DFT results

At the PBEsol level, geikielite (MgO3Ti) [No. 148] (under 2.5 GPa) (remark: without LO-TO splitting) shows a highest zone-center phonon frequency of 712 cm-1. Experimentally, MgO3Ti (R-3) at ambient pressure has a highest zone-centre phonon of 714 cm⁻¹ (powder, 293 K, Raman spectroscopy). At the LDA level, alpha-CTa2 [No. 164] (under 9 GPa) shows a lowest optical phonon at the zone centre (negative if imaginary) of 136.9 cm⁻¹. According to r²SCAN, Cs2GeH6 [No. 225] has a formation energy of -0.13 eV/atom. At the PBEsol level, reidite-type HfO4Si shows a volume of 9.6 Å³/atom. In experiments on HfO4Si (I41/amd), the volume is 10.73 Å³/atom (diffraction).